Calculated properties

At the PBE+D3 level, Eu2O2(SO4) (space group C2/c) shows a longitudinal speed of sound of 5.05 km/s, a transverse speed of sound of 2.55 km/s and a Debye temperature of 365 K. Measurements on it find a Debye temperature of 360 K (powder, calorimetric, common value for Y, La, Eu compounds, ±50 K).
According to vdW-DF2, hexagonal close-packed zirconium has a longitudinal speed of sound of 4.66 km/s, a transverse speed of sound of 2.32 km/s and a Debye temperature of 265 K. As measured, it has a longitudinal speed of sound of 4650 m/s (hexagonal, 298 K), a transverse speed of sound of 2.3 km/s and a Debye temperature of 291 K (compiled low-temperature limit).
According to r2SCAN+D3, lutetium (space group P63/mmc, #194) has a longitudinal speed of sound of 3.13 km/s, a transverse speed of sound of 1.92 km/s and a Debye temperature of 206 K. Measurements on it find a longitudinal speed of sound of 2.765 km/s (293 K), a transverse speed of sound of 1.574 km/s (293 K) and a Debye temperature of 166 K (hcp, calorimetric).
According to vdW-DF3-opt2, half-Heusler titanium cobalt antimonide (space group F-43m, #216) has a longitudinal speed of sound of 5.77 km/s, a transverse speed of sound of 3.19 km/s and a Debye temperature of 414 K. Experimentally, it has a longitudinal speed of sound of 5.699 km/s, a transverse speed of sound of 3.23 km/s (half-Heusler, ceramic) and a Debye temperature of 417 K (half-Heusler, from elastic constants, sound velocity measurement).